{"formula": "WS2", "sg": "P63/mmc", "case": "Cl substituting for S, 1 in 16", "xc": "PBE", "calculated maximum bandgap in the neighbourhood of the Fermi energy [eV]": 0.610, "calculated E_LUMO − E_HOMO [eV]": 0.000, "measured": "undoped WS2 (P63/mmc): band gap = 1.49 eV (scanning tunnelling spectroscopy)"}
{"formula": "Ba2ZrTiO6", "sg": "Fm-3m", "xc": "HSEsol", "calculated maximum bandgap in the neighbourhood of the Fermi energy [eV]": 3.842, "calculated E_LUMO − E_HOMO [eV]": 3.842, "measured": "Ba2ZrTiO6 (alloy, Pm-3m): band gap = 3.3 eV (diffuse reflectance)"}